Calculated properties

crystal	space group	system	measured	functional	remark	result
Rb2AgSbCl6	Fm-3m	+2.4% biaxial strain in the (111) plane, other dimensions held	-	r²SCAN	-	harmonic average of the effective mass of holes over crystal directions 0.425 m0; energy relative to the unstrained structure 5.680 meV/atom; average in-plane stress (tensile positive) 1.349 GPa
SbNbO4	Cmmm	-	SbNbO4 (Pna21): band gap = 3.12 eV (powder)	HSE06@PBE	-	computed VBM–CBM gap 1.42 eV
bismuth trisulfide (Bi₂S₃)	R3̄m	-	Bi2S3 (Pnma): smallest direct gap = 1.7 eV (electrodeposited film)	PBE+D3(BJ)	-	computed E_g^dir 0.566 eV
lanthanum scandium oxide (LaScO₃)	P3m1	-	-	GGA-PBE	without LO-TO splitting	highest-frequency Γ mode without LO–TO splitting 566 cm^-1
CeB3C3	R3m	-	-	GGA-PBE	-	magnetic moment per atom 0.04 Bohr magnetons per atom
LaYGa₂O₆	R32	uniaxially strained by +2% along [0001]	-	GGA-PBEsol	-	energy relative to the unstrained structure 3.245 meV/atom; longitudinal stress in uniaxial tension (+) or compression (−) 4.767 GPa
titanium(II) oxide (TiO)	P6̄m2	-	-	GGA-PBEsol	-	ΔE (vs. C2/m phase) 31.29 meV/atom
RuCo₃Si₈	Cmmm	-1.5% (001) biaxial strain	-	GGA-PBE	-	density of electronic states g(E) within roughly 0.4 eV on either side of the Fermi level 0.390 states/eV per atom
wurtzite SiGe	-	uniaxial ε_[0001] = -3.6%, ε_⊥ = 0	-	GGA-PBE	-	lowest Γ-point phonon frequency excluding acoustic modes (imaginary reported as negative) 52.30 cm^-1
InSc₄N₅	I4/m	-	-	r²SCAN+D3(BJ)-ATM	-	E_form -1.78 eV atom⁻¹
Nb₂FeC₂	P4/mbm	-	-	GGA-PBE	-	cell parameter a 5.811 angstrom; c lattice constant 3.216 angstrom
CoCuHg₂	P4/mmm	-	-	GGA-PBE	-	cell parameter a 3.063 angstrom; c lattice constant 6.930 angstrom; density 13.37 g/cc; average nearest-neighbor distance 2.765 angstrom
NaCd₃	Pm3̄m	-	-	GGA-PBEsol	-	ν_VRH 0.343; speed of sound (longitudinal, polycrystalline) 2.888 km s⁻¹; polycrystalline shear wave velocity 1.412 km s⁻¹; Debye temperature from elastic wave velocities 168.5 K
CsRbMgSe₂	P4̄m2	-	-	PET-OMat-S+D3(BJ) (machine-learned potential)	-	elastic tensor component C44 9.33 GPa; ν_VRH 0.331; speed of sound (longitudinal, polycrystalline) 3.161 km s⁻¹; polycrystalline shear wave velocity 1.587 km s⁻¹; Debye temperature from elastic wave velocities 162.6 K
CdSbS₂Br	C2/m	uniaxially strained by +3% along [100]	-	GGA-PBEsol	without LO-TO splitting	highest-frequency Γ mode without LO–TO splitting 311 cm^-1
Sc2F3Br3	R3	-	-	vdW-DF-cx	-	effective mass of electrons 2.60 m0
NaLi5As2	P3m1	-	-	PET-OMat-S+D3(BJ) (machine-learned potential)	-	Voigt–Reuss–Hill shear modulus 30.58 GPa; modulus of elasticity (Hill average) 71.77 GPa; elastic tensor component C11 90.31 GPa; elastic tensor component C12 15.62 GPa; elastic tensor component C13 10.15 GPa; elastic tensor component C33 78.65 GPa
InAlN₂	Pmn2₁	-1.5% (001) biaxial strain	-	GGA-PBE	-	average volume per atom 12.8 Å^3/atom
tetragonal barium titanium oxide	P4mm	+2.4% (100) biaxial strain	-	HSEsol	doubtful: it includes the strain energy of another functional's geometry	energy relative to the unstrained structure 10.71 meV/atom
HfSi₅N₈	Pm	in the GeSi₅N₈ lattice	-	HSE06@PBE	-	computed E_g^dir 4.666 eV
W₂MoReS₈	Pmm2	uniaxially strained by +1.5% along [100]	-	PBE+D3(BJ)	-	average volume per atom 17.4 Å^3/atom
IrAgGa₆	P6̄m2	at 4 GPa	-	GGA-PBEsol	-	density of electronic states g(E) within roughly 0.2 eV on either side of the Fermi level 0.388 states/eV per atom
Hf₃ZrO₈	P4̄2m	-	-	r²SCAN	without LO-TO splitting	highest-frequency Γ mode without LO–TO splitting 729 cm^-1
CuInO₃	R3m	-	-	DFT-LDA	-	density of electronic states g(E) within roughly 0.2 eV on either side of the Fermi level 0.369 states/eV per atom
InAlP₂	P3m1	-	Al0.5In0.5P (alloy, F-43m): smallest direct gap = 2.69 eV (film, 5 K)	GGA-PBE	-	computed E_g^dir 1.463 eV
NiCuAl₂	Imm2	-	-	GGA-PBEsol	-	longest Ni bond length in the first coordination shell 2.793 angstrom
BiPd	Pm3̄m	-	BiPd (P63/mmc): volume = 22.04 Å³/atom (diffraction)	PET-MAD-S 1.6 (machine-learned potential)	-	average volume per atom 21.3 Å^3/atom
HfSeTe	-	sheet	-	GGA-PBE	-	cell parameter a 3.871 angstrom; average nearest-neighbor distance 2.756 angstrom; z_max − z_min of the atomic positions 3.341 angstrom
Cd₄MnSe₅	R3m	at 2 GPa	-	GGA-PBEsol	-	volume change -3.449 %
Zr₂TiPtSi₄	Pm	-1% (001) biaxial strain	-	r²SCAN	-	average volume per atom 16.7 Å^3/atom
W₄SSe₇	P3m1	+2% (0001) biaxial strain	-	rev-vdW-DF2	-	computed VBM–CBM gap 0.52 eV
Cs₂LuAgI₆	Fm3̄m	applied [110]–[001] shear of +1.5%	-	GGA-PBEsol	-	energy relative to the unstrained structure 0.230 meV/atom; shear stress τ 0.118 GPa